Calculated properties

* KPdO6Br in P312: DFT (PBEsol) volume 14.5 Å³/atom
* gallium aluminum nitride (GaAlN₂) in P3m1, #156: PET-OMAD-S (machine-learned potential) volume 10.9 Å³/atom
* yttrium titanium nitride (YTi₂N₃) in I4/mmm, #139: revTPSS volume 11.2 Å³/atom
* HfAlSe in P4/nmm: DFT (r2SCAN) volume 19.3 Å³/atom
* TaNiSi in F-43m, -1% biaxial strain in the (001) plane: DFT (r2SCAN) volume 14.7 Å³/atom
* A15 Ti₃Au: MACE-MPA-0 (machine-learned potential) volume 16.5 Å³/atom [experiment: volume 16.54 Å³/atom (diffraction)]
* PS in C2/c, #15, at 3 GPa: PET-MAD-S 1.6+D3(BJ) (machine-learned potential) volume 20.1 Å³/atom [experiment: PS (C2/c) at ambient pressure: volume 23.57 Å³/atom (diffraction)]
* VNbC2 in I41/amd: DFT (PBEsol) volume 10.0 Å³/atom
* SnSiO₄ in I4̄, #82, (001) in-plane biaxial strain of +1.5%: DFT (r2SCAN) volume 18.2 Å³/atom
* intermetallic Sr₂Ir₃Ag in R3̄m, #166: DFT (r2SCAN) volume 19.8 Å³/atom
* Zr₂SSeTe₂ in P3m1, #156, ε_[112̄0] = -0.8%, uniaxial: rVV10 volume 27.7 Å³/atom
* barium tin sulfide (BaSnS₃) in R3̄c, #167: DFT (PBEsol) volume 24.8 Å³/atom